{"formula": "Bi2Hf3Lu2S12", "sg": "C2/m", "xc": "r2SCAN+rVV10", "volume [Å³ per atom]": 25.0}
{"formula": "AlNaSi", "sg": "P4/nmm", "xc": "PBE", "volume [Å³ per atom]": 21.0, "measured": "volume = 21.03 Å³/atom (diffraction)"}
{"formula": "LiCo2Se2", "sg": "P-4m2", "xc": "r2SCAN", "volume [Å³ per atom]": 18.7}
{"formula": "Bi2Ni3S2", "sg": "Pmmn", "xc": "r2SCAN", "volume [Å³ per atom]": 18.2, "measured": "Bi2Ni3S2 (C2/m): volume = 18.28 Å³/atom (diffraction)"}
{"formula": "InMnO3", "sg": "Pnma", "xc": "r2SCAN+rVV10", "volume [Å³ per atom]": 10.7}
{"formula": "Ca5Pt9Si4", "sg": "R-3m", "xc": "r2SCAN", "volume [Å³ per atom]": 17.6}
{"formula": "Ge4Hf3Ni4", "sg": "Immm", "xc": "r2SCAN", "volume [Å³ per atom]": 14.7}
{"formula": "TlBaI3", "sg": "Pnma", "xc": "r2SCAN+rVV10", "volume [Å³ per atom]": 42.9}
{"formula": "NaPdPtZn3", "sg": "C222_1", "xc": "r2SCAN", "volume [Å³ per atom]": 18.4}
{"formula": "ZrOS", "sg": "P213", "xc": "HSE06", "volume [Å³ per atom]": 15.4, "measured": "volume = 15.40 Å³/atom (diffraction)"}
{"formula": "Cl6Cu3Ti", "sg": "P31m", "xc": "r2SCAN+U+rVV10", "volume [Å³ per atom]": 21.0}
{"formula": "Al3Bi2F17Na2", "sg": "C2/m", "xc": "r2SCAN+rVV10", "volume [Å³ per atom]": 12.3}